Benchmark for vlodavetsite (Ca2Al(SO4)2ClF2·4H2O)

Volume
- calculated, r²SCAN: 11.09 Å³/atom
- expt.: 11.24 Å³/atom (diffraction)